We ran OFR2 on Zr2S (P63/mmc) (+0.75% uniaxial strain along [0001]) and found that its mean atomic volume is 20.1 Å³/atom. When ordered K<sub>0.75</sub>Rb<sub>0.25</sub>Br (#65) is calculated with PBEsol, the transverse sound velocity v<sub>t</sub> of the polycrystalline aggregate is 1.616 km s⁻¹ and the elastic Debye temperature θ<sub>D</sub> is 161.8 K. When AlSnTe<sub>3</sub> (#162) ((0001)-plane biaxial strain: +1%) is calculated with r2SCAN+rVV10, the lowest optical phonon frequency at Γ (imaginary shown as negative) is 33.14 cm-1. We ran r2SCAN+SOC on FeNiSi<sub>2</sub> (#123) and found that its calculated band-gap energy is 0.00 eV. We ran PBEsol on AgAuBi<sub>2</sub>O<sub>4</sub> (#12) and found that its average ε<sub>∞</sub> is 6.912 and its long-wavelength index of refraction (isotropic average) is 2.629. When Pt<sub>3</sub>Co (#221) is calculated with EAM (force field), the mean atomic volume is 13.9 Å³/atom. Experiment gives it a volume of 14.06 Å³/atom (diffraction). When BaSrCa2Bi2O (I4mm) is calculated with MACE-MPA-0 (machine-learned potential), the stiffness matrix element C44 is 22.19 GPa, the isotropic Poisson ratio (VRH) is 0.222, the polycrystalline longitudinal sound velocity is 3.604 km s⁻¹, the transverse sound velocity v<sub>t</sub> of the polycrystalline aggregate is 2.154 km s⁻¹ and the elastic Debye temperature θ<sub>D</sub> is 226.8 K. When Ti<sub>3</sub>WCu<sub>2</sub> (#123) is calculated with PET-MAD-S 1.6 (machine-learned potential) (remark: without LO-TO splitting), the highest phonon wavenumber at q = 0 (without LO–TO splitting) is 260 cm-1. We ran PBEsol on Al<sub>6</sub>PAs<sub>3</sub>Sb<sub>2</sub> (#115) and found that its effective mass of electrons is 0.19 m_e. When Sc<sub>5</sub>AlN<sub>6</sub> (#65) is calculated with PET-OMat-S (machine-learned potential), the incompressibility is 196 GPa. We ran PET-OMat-S (machine-learned potential) on MgSc<sub>2</sub>N (#194) (remark: without LO-TO splitting) and found that its highest phonon wavenumber at q = 0 (without LO–TO splitting) is 464 cm-1. We ran PBEsol on Ni<sub>2</sub>AgCuIn<sub>2</sub> (#156) and found that its incompressibility is 133 GPa. We ran PBEsol on BeZn<sub>3</sub>TeS<sub>3</sub> (#8) and found that its average ε<sub>∞</sub> is 6.732 and its long-wavelength index of refraction (isotropic average) is 2.595. We ran HSE06 on Mg<sub>4</sub>PdAg<sub>2</sub> (#166) (remark: doubtful: it includes the strain energy of another functional's geometry) and found that its formation enthalpy is -0.34 eV per atom. When Cs<sub>2</sub>Cd<sub>2</sub>SSe<sub>2</sub> (#12) ((100)-plane biaxial strain: +2%) is calculated with r2SCAN (remark: without LO-TO splitting), the highest phonon wavenumber at q = 0 (without LO–TO splitting) is 332 cm-1. When ZrTiC (#189) is calculated with PET-OMat-S (machine-learned potential), the formation enthalpy is -0.31 eV per atom. When Rb<sub>2</sub>N<sub>2</sub>F (#12) is calculated with PBEsol, the mean atomic volume is 21.1 Å³/atom. We ran rev-vdW-DF2 on RbKAgSb (#40) and found that its formation enthalpy is -0.40 eV per atom. We ran PBEsol on Ru<sub>7</sub>Pt (#187) and found that its lowest optical phonon frequency at Γ (imaginary shown as negative) is 61.70 cm-1, its ab-plane electron-phonon resistivity at 300 K is 8.885 uOhm cm, its c-axis electron-phonon resistivity at 300 K is 15.11 uOhm cm, its λ is 0.457 and its conduction-electron mean free path at 300 K is 6.148 nm. When AgGaSe2 (P-4m2) is calculated with PET-MAD-S 1.6 (machine-learned potential), the Tr(κ<sub>L</sub>)/3 at 300 K is 1.739 W m-1 K-1, the phonon thermal conductivity κ<sub>ph</sub> in the plane normal to c at 300 K is 1.971 W m-1 K-1, the lattice thermal conductivity parallel to c (300 K) is 1.276 W m-1 K-1 and the directionally averaged lattice thermal conductivity at 300 K without isotope scattering is 1.750 W m-1 K-1. In experiments on AgGaSe2 (I-42d), the thermal conductivity is 1.1 W/(m K) (single crystal, in the basal plane) and the thermal conductivity is 1 W/(m K) (single crystal, along c). In experiments on AgGaSe2 (I-42d), the thermal conductivity is 1.1 W/(m K) (295 K, earlier value). When HfTiPd (P4/nmm) (on the lattice of HfTiCu) is calculated with PBEsol, the calculated band-gap energy is 0.00 eV. We ran HSE06 on wurtz-kesterite Li<sub>2</sub>ZnGeSe<sub>4</sub> and found that its calculated band-gap energy is 2.81 eV. In experiments on it, the band gap is 2.5 eV (powder, diffuse reflectance). We ran r2SCAN on tetragonal ordered In0.25Ga0.25Al0.5N (I-4) ((001) plane strained biaxially by +3%, remaining dimensions unchanged) and found that its lowest optical phonon frequency at Γ (imaginary shown as negative) is 181.3 cm-1. We ran HSE06 on TaV<sub>2</sub>C<sub>2</sub> (#166) and found that its mean atomic volume is 10.9 Å³/atom.